Simulation summary

Task: estimate the WC result for Ba4RhAsCl2 (No. 10).
Answer: V/N 33.0 Å³ per atom

Task: estimate the PET-OMat-S (machine-learned potential) result for In3Ga4P6As (No. 160).
Answer: V/N 23.6 Å³ per atom

Q: What does GFN1-xTB (tight binding) give for silicon carbide (No. 58) (at 3 GPa)?
A: The V/N is 11.4 Å³ per atom.
Experiment gives SiC (R3m) at ambient pressure a volume of 10.35 Å³/atom (diffraction).

Q: What does r²SCAN+D3(BJ) give for SnZrSSe3 (P3m1)?
A: The V/N is 25.0 Å³ per atom.

Task: estimate the HSE result for stannite Ag2CoSnS4 (+0.8% biaxial strain in the (100) plane).
Answer: V/N 23.1 Å³ per atom

Task: estimate the optPBE-vdW result for YSc2InN4 (No. 25) (+2% biaxial strain in the (010) plane).
Answer: V/N 13.2 Å³ per atom

Task: estimate the SevenNet-0 (machine-learned potential) result for Li2Pb2PSb (No. 160).
Answer: V/N 27.7 Å³ per atom

Task: estimate the HSE result for Cs2MoCl4Br2 (No. 139).
Answer: V/N 34.6 Å³ per atom

Task: estimate the GGA-PBEsol result for SrBiBS4 (No. 12).
Answer: V/N 22.3 Å³ per atom

Q: What does TPSS give for RbMgBi (No. 129) (-2.25% biaxial strain in the (110) plane)?
A: The V/N is 35.7 Å³ per atom.

Task: estimate the GGA-PBEsol result for CuCNTe (No. 160).
Answer: V/N 22.8 Å³ per atom

Task: estimate the r²SCAN+SOC result for LaAg2Al2 (I4/mmm).
Answer: V/N 21.5 Å³ per atom

Task: estimate the r²SCAN result for Al5C3N (No. 186) (-2% biaxial strain in the (0001) plane).
Answer: V/N 10.9 Å³ per atom
As measured, unstrained Al5C3N (P63mc) has a volume of 11.22 Å³/atom (diffraction).

Task: estimate the r²SCAN result for Pb4CdSTe4 (R3m).
Answer: V/N 31.7 Å³ per atom

Q: What does HISS+SOC give for Cd4ZnHgSe6 (No. 8)?
A: The V/N is 27.4 Å³ per atom.

Task: estimate the HSE result for TiCu2Ge (No. 123).
Answer: V/N 13.9 Å³ per atom

Q: What does r²SCAN0 give for magnesium indium oxide (No. 63)?
A: The V/N is 11.4 Å³ per atom.

Q: What does GGA-PBEsol give for SrMg2Si2O7 (No. 44)?
A: The V/N is 10.9 Å³ per atom.

Task: estimate the MACE-MPA-0 (machine-learned potential) result for Gd3ScO (Pm-3m) (+1.2% biaxial strain in the (001) plane) (remark: not the ground state).
Answer: V/N 24.1 Å³ per atom

Task: estimate the WC result for MoZnAl2 (I-4m2).
Answer: V/N 14.4 Å³ per atom

Q: What does rev-vdW-DF2 give for ZrRuAuZn (No. 47)?
A: The V/N is 16.3 Å³ per atom.

Task: estimate the r²SCAN result for SrPdAs (No. 109).
Answer: V/N 23.4 Å³ per atom

Task: estimate the LDA result for CdGa2SnAs4 (No. 121).
Answer: V/N 24.6 Å³ per atom

Task: estimate the r²SCAN result for NbMo2CN2 (No. 38).
Answer: V/N 10.4 Å³ per atom

Q: What does r²SCAN+D3(BJ) give for ordered TiS1.5Te0.5 (No. 156)?
A: The V/N is 21.0 Å³ per atom.

Q: What does GGA-PBEsol give for La2Ni3Ge (No. 187) (-0.5% biaxial strain in the (0001) plane)?
A: The V/N is 19.3 Å³ per atom.

Q: What does GGA-PBEsol give for Bi2Te2O7 (No. 12) (+2% uniaxial strain along [100])?
A: The V/N is 16.3 Å³ per atom.

Q: What does BEEF-vdW give for AuB (I4/mmm)?
A: The V/N is 14.9 Å³ per atom.

Task: estimate the GGA-PBEsol result for BaWF6 (No. 166) (remark: doubtful: it relaxed to a cell whose proportions differ from the given one's by over 8%).
Answer: V/N 14.8 Å³ per atom

Q: What does EAM (force field) give for Au5Cu (No. 123)?
A: The V/N is 16.1 Å³ per atom.

Q: What does r²SCAN give for Pb4S3Te (C2/m)?
A: The V/N is 28.5 Å³ per atom.

Task: estimate the r²SCAN+rVV10 result for WMnFeAl (F-43m) (+1% biaxial strain in the (001) plane).
Answer: V/N 12.4 Å³ per atom